compound, space group, case, theory, remark, result, measured
CsKC2, Pnma, "(010) surface, 11.7 Å film", HLE17, -, ionisation energy 4.3 eV, -
Fe6GaAl, P4/mmm, -, PBEsol, -, mean density of states in a window of roughly ±0.4 eV centred on E_F 0.709 states/eV per atom; degree of spin polarisation around E_F -16.42 %; maximum site-projected spin moment 2.332 Bohr magnetons, -
PbHf2ZrO7, P2_1/m, -, r2SCAN50, doubtful: it includes the strain energy of another functional's geometry, mixing enthalpy with respect to P21/m PbZr3O7 and P21/m PbHf3O7 0.095 meV/atom, -
Ba2AuN, R-3m, "(11-20) surface, 18.0 Å film", WC, -, computed band gap 0.5 eV, -
HgZn4S2Te3, R3m, "Te(Hg) (q = 0) defect, 40 atoms/cell", PBEsol+SOC, "doubtful: the moment doesn't fit the electron count, so bands are partly filled on this k-mesh", cell spin magnetic moment 1.895 Bohr magnetons; maximum site-projected spin moment 0.414 Bohr magnetons; max. abs. orbital moment on a single atom 0.073 Bohr magnetons, -
GdRu2Si2, I4/mmm, -, TASK, -, mean density of states in a window of roughly ±0.4 eV centred on E_F 0.427 states/eV per atom; degree of spin polarisation around E_F -4.89 %; maximum site-projected spin moment 6.833 Bohr magnetons, "ordered moment = 6.98 μB (for Gd, at 5 K, by neutron diffraction, on a powder)"
(1 0 0) SrPdNiAl5 surface, Imm2, 10.1-Å-thick slab, HSE06, -, mean density of states in a window of roughly ±0.2 eV centred on E_F 0.435 states/eV per atom, -
BaV2O6, C2/m, "N substituting for O (site 2 of 3), 1 in 36", HSE06, doubtful: it includes the strain energy of another functional's geometry, energy of substitution 4.7 eV, -